DFT results

Within PET-OMAD-S (machine-learned potential), Ag3AlGa2S6 (P31m) is found to have an incompressibility of 82 GPa. Experimentally, ScRh3 (Pm-3m) has a formation enthalpy of -207 kJ/mol, or -0.536 eV per atom (give or take 0.015, by direct synthesis calorimetry). ScRh$_3$ (Pm$\bar{3}$m, #221) was studied in PET-OMat-S (machine-learned potential), where its formation energy from the elements equals -0.60 eV/atom. LaAg$_2$Zn (R$\bar{3}$m, #166) was studied in DFT-PBEsol, where its stiffness matrix element C13 equals 50.34 GPa, its stiffness matrix element C33 equals 82.09 GPa, its stiffness matrix element C44 equals 25.35 GPa, its polycrystalline Poisson's ratio ν (Hill average) equals 0.340, its longitudinal sound speed in the polycrystalline material equals 3.609 km/s and its polycrystalline shear wave velocity equals 1.778 km/s. the Rh$_2$PdSi$_2$ (100) surface (P4/mbm, #127) (slab thickness = 13.8 Å) was studied in DFT-PBEsol, where its E$_{surf}$ equals 2.28 J/m^2.